Sr2PH in P4/mmm, #123 | PBE | lowest optical-branch frequency at the BZ center (negative for an imaginary mode) -29.81 cm-1
La2FeCoSi2 in P-4m2, #115, -2.25% (001) biaxial strain | WC (remark: doubtful: the average over energy may be far from the value at the Fermi level itself, and can even change the other way) | DOS near EF (about ±0.2 eV) 0.504 states/eV per atom
PtGe in P213 | PBEsol | V/N 16.2 Å³ per atom; vs measured: PtGe (Pnma): volume = 16.14 Å³/atom (diffraction)
HfNbO4 in P-4m2, #115 | LDA (remark: doubtful: the average over energy may be far from the value at the Fermi level itself, and can even change the other way) | DOS near EF (about ±0.2 eV) 0.655 states/eV per atom
cobalt monosilicide in P6_3/mmc, #194, relaxed from the NiAs structure type | PBE (remark: doubtful: it includes the strain energy of another functional's geometry) | ΔE (vs. P213 phase) 251.5 meV atom⁻¹
CdSnO2 in P2_1/m, #11, under an applied pressure of 2 GPa | r²SCAN | computed Eg (direct) 1.127 eV
matlockite-type BaFCl | r²SCAN | melting point 1155 K; vs measured: melting point = 1281 K (PbFCl type)
Zn2SSe in R3m, #160, ε_[1-100] = +0.75%, uniaxial | GLLB-SC | computed Eg (direct) 2.420 eV